Computed values

Ga2TeS (R3m), at 2 GPa by HSE06+D3(BJ) → V/N 23.5 Å3/atom
NbAg2Au2 (Cm) by WC (remark: doubtful: it includes the strain energy of another functional's geometry) → mixing enthalpy with respect to I4/m NbAu4 and I4/m NbAg4 -48.48 meV atom⁻¹
NaInTe2 (R-3m, no. 166) by PET-OMat-S (machine-learned potential) → V/N 31.3 Å3/atom [expt.: NaInTe2 (I4/mcm): volume = 31.53 Å³/atom (diffraction)]
CsNaPdH2 (R3m, no. 160) by N12 (remark: without LO-TO splitting) → highest Γ-point phonon frequency 1838 1/cm
Ca4As2HI (R-3m, no. 166) by r²SCAN → lowest ω_opt(Γ) (< 0 if imaginary) 51.57 1/cm, ⟨ε∞⟩ 5.994, static refractive index n(0) averaged over directions 2.448, Δn (ne − no) -0.050
HCoO2 (Cmc21) by optPBE-vdW → V/N 8.2 Å3/atom [expt.: HCoO2 (P63/mmc): volume = 7.77 Å³/atom (diffraction)]
HfAu3 (R-3m, no. 166) by r²SCAN → V/N 18.5 Å3/atom
NiCu (Pmmn, no. 59) by MVS → net magnetic moment μ 0.30 Bohr magnetons per atom
Pt2Al (Cmc2_1, no. 36) by MACE-MPA-0 (machine-learned potential) → V/N 15.4 Å3/atom
Zr3Ru (Immm) by HSE (remark: without LO-TO splitting) → highest Γ-point phonon frequency 215 1/cm
Ruddlesden-Popper Sr3Fe2O6 by HISS (remark: not the ground state) → maximum local spin moment 4.069 μB
Li2HfI6 (R-3, no. 148) by r²SCAN+D3(BJ) → crystallographic density Dx 5.169 g/cm3, average distance from each atom to its closest neighbor 2.874 Å, lattice parameter a 7.204 Å, mean bond length between the Li site and its 6 nearest neighbours 2.958 Å
Ga4CN2O (I-42m, no. 121) by PBEsol+D3(BJ) → calculated direct gap Eg,dir 1.720 eV
LaAg2Al2 (I4/mmm, no. 139), +1% uniaxial strain along [110] by MACE-MPA-0 (machine-learned potential) (remark: without LO-TO splitting) → highest Γ-point phonon frequency 298 1/cm
In2AlP2As (I-4m2, no. 119) by r²SCAN → lowest ω_opt(Γ) (< 0 if imaginary) 59.69 1/cm, lattice thermal conductivity at 300 K, averaged over x, y and z 22.59 W/(m·K), lattice thermal conductivity perpendicular to the c axis at 300 K 25.95 W/(m·K), mean κ_lat of the monoisotopic crystal at T = 300 K 22.63 W/(m·K)
Mo3Cu (Immm, no. 71) by r²SCAN+SOC → DOS near EF (about ±0.2 eV) 0.742 states/eV per atom, mean Fermi velocity ⟨vF⟩ 4.166 10⁵ m/s
RbKAgAs (P2_1/m, no. 11) by HSE → crystallographic density Dx 3.970 g/cm3, average distance from each atom to its closest neighbor 3.016 Å, lattice parameter a 6.425 Å, unit cell dimension b 6.183 Å, c-axis length 6.682 Å, interaxial angle β in the conventional cell 104.4 degrees
CuInSiS4 (I-4, no. 82) by optB88-vdW → incompressibility 44 GPa
CaMgC4 (Cmmm) by PET-OMAD-S (machine-learned potential) → V/N 14.8 Å3/atom
AuZn2AlTe4 (I-42m, no. 121) by rev-vdW-DF2 (remark: without LO-TO splitting) → highest Γ-point phonon frequency 295 1/cm
ordered PbSi0.25Ge0.75 (R3m, no. 160) by r²SCAN → V/N 30.1 Å3/atom
ordered Hg0.2Cd0.8Se0.2Te0.8 (R3m, no. 160), -0.75% biaxial strain in the (0001) plane by Stillinger-Weber (force field) → V/N 32.3 Å3/atom
LaCu2Si3 (P6/mmm, no. 191) by r²SCAN → V/N 16.1 Å3/atom
ZrAl (P4/mmm, no. 123) by DFT-LDA → V/N 18.3 Å3/atom